Computed values

CrTaO4 (Pmn2_1, no. 31), (100) surface, 4.5 Å film by GGA-PBEsol => magnetization M 0.50 μB/atom
ferroelectric LiTaO3 by rSCAN (remark: doubtful: it includes the strain energy of another functional's geometry) => formation enthalpy -2.99 eV atom⁻¹; vs experimental value: formation enthalpy = -1416 kJ/mol (rhombohedral, powder, 298 K, oxide melt solution calorimetry with thermochemical cycle)
ordered W0.5Mo0.5Si2 (P4/mmm, no. 123), (110) surface, 9.0 Å film by GGA-PBEsol => computed E_gap 0.00 eV
ordered GaP0.4As0.6 (R3m, no. 160), (11-20) surface, 8.0 Å film by GGA-PBE => EA 3.96 eV
zincblende AlP, (110) surface, 5.8 Å film by HSE03 => computed direct gap Eg,dir 1.073 eV; vs experimental value: bulk AlP (zincblende, F-43m): smallest direct gap = 3.62 eV (300 K, excitonic gap, photoluminescence)
Ti3V2Si3 (P6_3/mcm, no. 193), point defect W_V, 1 in 8 by GGA-PBEsol => average DOS within approximately ±0.4 eV of the Fermi level 0.688 states/eV per atom
ordered In0.5Ga0.5Se (P-3m1, no. 164), 2D form, 2 layers by PBEsol+D3(BJ) => EA 4.64 eV
ordered Sn0.5Si0.5O2 (P2, no. 3), point defect V_O^0 (site 1 of 6), 36-atom cell by GGA-PBEsol => maximum host-atom displacement 0.648 angstrom
HfZrSi2O8 (I-4), In substituting for Si (site 1 of 2), 1 in 4 by RPBE (remark: doubtful: it includes the strain energy of another functional's geometry) => ΔE_sub 5.92 eV
TiSi2O6 (C2/c) by GGA-PBE => shortest interatomic contact 1.623 angstrom
Ge2Sc2Te5 (P-3m1, no. 164), point defect Sn_Sc, 1 in 8 by SCAN (remark: doubtful: it includes the strain energy of another functional's geometry) => ΔE_sub 2.86 eV
ordered In0.8Al0.2P (Cm, no. 8), point defect V_In^0 (site 1 of 4), 30-atom cell by GGA-PBEsol => mean outward NN displacement Δr around the defect -0.238 angstrom, maximum host-atom displacement 0.328 angstrom
ordered GaTe0.75S0.25 (P1, no. 1), point defect Fe_Ga (site 4 of 4), 1 in 16 by r²SCAN+D3(BJ) => ΔE_sub 1.74 eV
ordered HfS0.5Se0.5Te (P3m1, no. 156), point defect Zr_Hf (site 2 of 4), 1 in 12 by PBE+D3(BJ) => average DOS within approximately ±0.4 eV of the Fermi level 0.230 states/eV per atom
Ga2Al2SbAs3 (Fmm2) by GGA-PBEsol => unit-cell edge length a 8.193 angstrom, lattice constant b 8.202 angstrom, c-axis lattice parameter 11.54 angstrom
TaVNb4N6 (P-62m, no. 189) by GGA-PBE (remark: doubtful: it includes the strain energy of another functional's geometry) => formation enthalpy -1.17 eV atom⁻¹
ordered In0.5Al0.5As0.5Sb0.5 (Pm, no. 6), point defect Sn_Al (next to 3 As and 1 Sb), 1 in 8 by GGA-PBEsol => computed HOMO-LUMO gap 0.000 eV
rocksalt NiO, (001) surface, 10.2 Å film by GGA-PBEsol (remark: not the ground state; doubtful) => magnetization M 0.45 μB/atom
Mg3AsSb (Pmm2), neutral Mg interstitial, 30-atom cell, from the pure elements by PBE+D3 (remark: doubtful: it includes the strain energy of another functional's geometry) => ΔEf 0.58 eV
NbSbO5 (Cmc2_1, no. 36) by GGA-PBE => electron band mass 1.59 m0
pseudobrookite-type MgTi2O5, (001) surface, 5.1 Å film by rev-vdW-DF2 => EA 3.59 eV
Ti2HfCN2 (Imm2, no. 44) by r²SCAN => formation enthalpy -1.66 eV atom⁻¹
InAlP2 (R3m), (11-20) surface, 4.0 Å film by LDA => ionisation energy 5.87 eV
MgZn3F8 (Immm) by SevenNet-l3i5 (machine-learned potential) => G_Hill 36.52 GPa, VRH-averaged elastic modulus E 97.22 GPa, highest zone-center phonon frequency of the computed cell 484.6 cm⁻¹, ΔE_mix vs. P42/mnm MgF2 and P42/mnm ZnF2 2.859 meV per atom, ν (Hill average) 0.331, longitudinal wave speed cL in a polycrystal 5.802 km s⁻¹
CdZn3S4 (P3m1), (11-20) surface, 5.9 Å film by GGA-PBE => ionisation energy 6.15 eV
SnGe3Si2N8 (Imm2), neutral Li interstitial, 28-atom cell, from the pure elements by r²SCAN => ΔEf 3.16 eV
PtGe2, (100) thin film, about 12 Å thick, with Al for the outermost Ge by rev-vdW-DF2 => average DOS within approximately ±0.2 eV of the Fermi level 0.543 states/eV per atom
Y2ClF (R3m, no. 160) by GGA-PBEsol => average DOS within approximately ±0.2 eV of the Fermi level 1.697 states/eV per atom, mean magnitude of the group velocity on the Fermi surface 1.258 10⁵ m/s
tolbachite (CuCl2) (C2/m, no. 12), 2D form, 2 layers by SevenNet-0+D3(BJ) (machine-learned potential) => energy of cleavage 0.21 J m-2
Ga3AsBi2 (Cm), neutral Ga vacancy (next to 2 As and 2 Bi), 30-atom cell by GGA-PBE (remark: doubtful) => average DOS within approximately ±0.4 eV of the Fermi level 0.295 states/eV per atom
ordered Ge1.5Si1.5N4 (Pm, no. 6), point defect O_N (site 6 of 8), 6.25% O by vdW-DF-cx => computed widest DOS gap near the Fermi level EF 2.190 eV, computed HOMO-LUMO gap 0.000 eV
Li5In4 (P-3m1, no. 164), (11-20) surface, 7.1 Å film by GGA-PBEsol => surface energy σ 0.69 J m-2